Simulation summary

crystal & symmetry & case & expt. & functional & remark & result \\
\hline
fcc Co & - & - & Co (cubic close-packed (fcc), nanocrystalline, Fm-3m): ordered moment = 1.8 μB (film, 21.6 nm, for Co, 300 K, SQUID magnetometry) & rSCAN & - & density of states N(E) averaged over approximately EF ± 0.2 eV 0.708 states/eV per atom; ⟨vF⟩ 5.178 10⁵ m/s; spin polarization ratio near the Fermi energy -63.86 %; largest atomic spin magnetic moment 1.933 μ_B \\
Ni-Cu-Sn compound Ni3Cu3Sn2 & Pm & +4.5% shear strain between [010] and [001] & - & PBEsol & - & density of states N(E) averaged over approximately EF ± 0.2 eV 0.485 states/eV per atom; strain energy 4.798 meV atom⁻¹; tangential stress 2.645 GPa \\
Ni-Ag-Al compound Ni2AgAl & Fm-3m & on the lattice of Ni2GaAl & - & PBEsol & - & density of states N(E) averaged over approximately EF ± 0.2 eV 0.534 states/eV per atom; ⟨vF⟩ 5.484 10⁵ m/s; largest atomic spin magnetic moment 0.000 μ_B \\
Li-Ag compound Li3Ag5 & P3m1 & - & - & WC & - & density of states N(E) averaged over approximately EF ± 0.2 eV 0.330 states/eV per atom \\
Y-Ga compound YGa2 & P6/mmm & - & - & LDA+SOC & - & density of states N(E) averaged over approximately EF ± 0.2 eV 0.415 states/eV per atom; ⟨vF⟩ 6.325 10⁵ m/s \\
hafnium niobium nitride Hf2NbN3 & P-3m1 & +1.5% uniaxial strain along [0001] & - & PBE & - & density of states N(E) averaged over approximately EF ± 0.2 eV 0.324 states/eV per atom; uniaxial stress (tension positive) 4.705 GPa \\
Sb2SiO5 & Imm2 & on the lattice of Sb2CO5 & - & r2SCAN+D3(BJ) & - & density of states N(E) averaged over approximately EF ± 0.2 eV 0.053 states/eV per atom \\
eta-Cu2In & - & on the lattice of Ni2In & - & optB88-vdW & - & density of states N(E) averaged over approximately EF ± 0.2 eV 0.185 states/eV per atom \\
Fe3CoS2Se2 & Pm & -1% uniaxial strain along [100] & - & LDA & - & density of states N(E) averaged over approximately EF ± 0.2 eV 0.776 states/eV per atom \\
HfZr2TiN4 & Imm2 & - & - & vdW-DF2 & - & density of states N(E) averaged over approximately EF ± 0.2 eV 0.302 states/eV per atom \\
Co2B & I4/mcm & - & ordered moment = 0.76 μB (tetragonal I4/mcm, for Co, magnetization) & PBEsol & - & density of states N(E) averaged over approximately EF ± 0.2 eV 1.053 states/eV per atom; spin polarization ratio near the Fermi energy -48.42 %; largest atomic spin magnetic moment 0.848 μ_B \\
Ru-Pt compound Ru5Pt & P-6m2 & - & - & PBE+SOC & - & density of states N(E) averaged over approximately EF ± 0.2 eV 0.972 states/eV per atom \\
hafnium zirconium tungsten phosphide HfZrW2P4 & Pmm2 & -2.25% biaxial strain in the (010) plane, other dimensions held & - & SCAN & doubtful & density of states N(E) averaged over approximately EF ± 0.2 eV 0.111 states/eV per atom \\
Hf2ZrCN2 & Imm2 & - & - & LAK & - & density of states N(E) averaged over approximately EF ± 0.2 eV 0.244 states/eV per atom \\
molybdenum phosphide MoP & P-6m2 & -1% biaxial strain in the (0001) plane & - & PBEsol & - & density of states N(E) averaged over approximately EF ± 0.2 eV 0.372 states/eV per atom; ⟨vF⟩ 6.455 10⁵ m/s; strain energy 3.655 meV atom⁻¹; average in-plane stress (σxx + σyy)/2 (tensile > 0) -3.998 GPa \\
palladium aluminum lead bromide Pd3AlPb2Br2 & Imm2 & at 1.5 GPa & - & LDA & - & density of states N(E) averaged over approximately EF ± 0.2 eV 0.345 states/eV per atom \\
rock-salt BiSe & - & at 1 GPa & - & rSCAN & - & density of states N(E) averaged over approximately EF ± 0.2 eV 0.738 states/eV per atom; ⟨vF⟩ 10.12 10⁵ m/s \\
Zr2AlC MAX phase & - & -1% uniaxial strain along [0001] & - & WC & - & density of states N(E) averaged over approximately EF ± 0.2 eV 0.348 states/eV per atom \\
hafnium titanium nitride HfTiN2 & C2/m & on the lattice of HfZrN2 & - & r2SCAN+rVV10 & - & density of states N(E) averaged over approximately EF ± 0.2 eV 0.348 states/eV per atom \\
Cd2Mn2SeTe3 & P3m1 & +1.5% uniaxial strain along [1-100] & - & PBE & - & density of states N(E) averaged over approximately EF ± 0.2 eV 0.298 states/eV per atom; spin polarization ratio near the Fermi energy -0.68 %; largest atomic spin magnetic moment 4.250 μ_B; strain energy 0.595 meV atom⁻¹; uniaxial stress (tension positive) 0.490 GPa \\
Nb6AlBi & Pm-3 & - & - & PBEsol & - & density of states N(E) averaged over approximately EF ± 0.2 eV 1.289 states/eV per atom \\
niobium titanium carbide NbTiC2 & P4/mmm & on the lattice of HfTiC2 & - & r2SCAN+SOC & - & density of states N(E) averaged over approximately EF ± 0.2 eV 0.334 states/eV per atom; ⟨vF⟩ 6.300 10⁵ m/s \\
C15 ZrV2 & Fd-3m & -3.6% biaxial strain in the (001) plane & - & r2SCAN+rVV10 & - & density of states N(E) averaged over approximately EF ± 0.2 eV 1.774 states/eV per atom; strain energy 6.062 meV atom⁻¹; average in-plane stress (σxx + σyy)/2 (tensile > 0) -3.679 GPa \\
Cu-Zr compound CuZr & Cm & - & - & LDA & - & density of states N(E) averaged over approximately EF ± 0.2 eV 1.060 states/eV per atom \\